HSE06+D3 predicts that Li3N [P63/mmc] has a calculated band gap of 2.31 eV. When Li3N (hexagonal alpha-Li3N, P6/mmm) is measured, the band gap is 2.18 eV (single crystal, optical measurement).

DFT-r2SCAN gives ZnAlSbTe [Pca2_1] a calculated band gap of 1.68 eV.

DD-r2SCANH with spin-orbit coupling gives CdTe a calculated band gap of 1.57 eV. Experiment gives CdTe (F-43m) a band gap of 1.5 eV (bulk).

DFT-HSE06 gives NOCl [P21/c] a calculated band gap of 2.74 eV.

DFT-HSE06 predicts that Ge2Sb2Se5 [P-3m1] has a calculated band gap of 0.46 eV.

G0W0 with spin-orbit coupling predicts that In6WO12 [R-3] has a calculated band gap of 3.85 eV.

DFT-HSE06 gives ZnScGaO4 [P4_122] a calculated band gap of 5.03 eV.

DFT-HSE06 predicts that Na4SiO4 [P-1] has a calculated band gap of 4.98 eV.

DFT-HSE06 predicts that V3Si2O8 [Cmce] has a calculated band gap of 1.77 eV.

B3LYP gives CaTiO3 [R-3c] a calculated band gap of 4.13 eV. When CaTiO3 (Pnma) is measured, the band gap is 3.2 eV (powder, 295 K, UV-vis absorption).

DFT-HSE06 gives YBi3Se6 [R-3] a calculated band gap of 1.87 eV.

DFT-HSE06 predicts that Ba3NF3 [Pm-3m] has a calculated band gap of 1.62 eV.

DFT-HSE06 predicts that AgCuIn10S16 [P-4m2] has a calculated band gap of 0.95 eV.

DFT-r2SCAN predicts that TaNb12In3 [Pmmm] has a calculated band gap of 0.00 eV.

DFT-r2SCAN gives GeSe2 [Pa-3] a calculated band gap of 0.00 eV. Experiment gives GeSe2 (P21/c) a band gap of 2.74 eV (at an unstated temperature).

r2SCAN+rVV10 predicts that 2H-GaS has a calculated band gap of 1.90 eV. Experimentally, it has a band gap of 2.5 eV.